A (110)-oriented surface of fluorite-type CuAl₂ in Fm3̄m, no. 225 (6.1 Å thick film) was studied in PBEsol, where its surface formation energy equals 1.46 J m-2.
Within PET-MAD-S 1.6 (machine-learned potential), C40 NbGe₂ is found to have a cell volume per atom of 16.1 Å³ per atom.
Within PBE, a (112̄0)-oriented surface of hexagonal NiPd in P6̄m2, no. 187 (5.4 Å thick film) is found to have a surface formation energy of 1.62 J m-2.
Within AM05, a slab model of the (0001) surface of Al₂O₃ (about 9 Å thick, with gallium in place of the outermost aluminum) is found to have an ionization potential of 6.35 eV.
Within r²SCAN, LaMn2Si2 in I4/mmm is found to have an average DOS within approximately ±0.2 eV of the Fermi level of 0.577 states/eV per atom, a spin polarization near EF of -38.48 % and a largest on-site spin moment of 2.307 μ_B. Experiment gives it an ordered moment of 2.74 μB (for Mn, 4.2 K, neutron powder diffraction).
Within LDA, hexagonal Ni₂SbAs in P6̄m2, no. 187 (remark: doubtful: it includes the strain energy of another functional's geometry) is found to have a formation enthalpy of -0.31 eV/atom.
orthorhombic HgCd₄Se₅ in Imm2, no. 44 was studied in PET-OMat-S+D3(BJ) (machine-learned potential), where its formation enthalpy equals -0.47 eV/atom.
The neutral Si vacancy (V_{Si}) (next to 6 Si, 4 Ti and 2 Zr) in orthorhombic Ti₃ZrSi₈ in Amm2, no. 38 (36 atoms per supercell, pure elements as reference) was studied in PET-MAD-S 1.6 (machine-learned potential), where its formation energy equals 0.80 eV.
Cd on the Al site (Cd_{Al}) (site 2 of 5) in trigonal Al₁₀MoW in P312, no. 149 (on 1 of 30 sublattice sites) was studied in PBEsol (remark: doubtful: it includes the strain energy of another functional's geometry), where its substitution energy equals 1.33 eV.
Within LDA, the neutral N vacancy (V_{N}) (site 3 of 4) in monoclinic Al₂GaInN₄ in Pm, no. 6 (supercell size: 32 atoms) is found to have a calculated width of the largest electronic gap close to EF of 2.304 eV and a calculated E_gap (HOMO-LUMO) of 0.000 eV.
NaAgCo2O4 in P-1 was studied in PET-OMAD-S (machine-learned potential), where its cell volume per atom equals 9.9 Å³ per atom.
Ge on the Si site (Ge_{Si}) (site 1 of 8) in monoclinic TiW₂HfSi₄ in Pm, no. 6 (on 1 of 16 sublattice sites) was studied in r²SCAN, where its average DOS within approximately ±0.4 eV of the Fermi level equals 0.520 states/eV per atom.
A (112̄0)-oriented surface of hexagonal HfN in P6₃mc, no. 186 (3.5 Å thick film) was studied in rev-vdW-DF2, where its surface formation energy equals 1.11 J m-2.
Within PBE, tetragonal BiPdHf in I4mm, no. 107 is found to have a lattice constant a of 3.378 Å, a lattice parameter c of 11.72 Å, a D_calc of 12.27 g/cc, a mean nearest-neighbour distance of 2.920 Å and a shortest nearest-neighbor distance of 2.770 Å.
A neutral Cu-on-Ir antisite (Cu_{Ir}) in orthorhombic Al₂CuIr in Cmme, no. 67 (supercell size: 32 atoms) was studied in PBE, where its average DOS within approximately ±0.4 eV of the Fermi level equals 0.199 states/eV per atom.
Within GFN1-xTB (tight binding), orthorhombic W₃NbSe₈ in Pmm2, no. 25 is found to have an average DOS within approximately ±0.4 eV of the Fermi level of 0.305 states/eV per atom.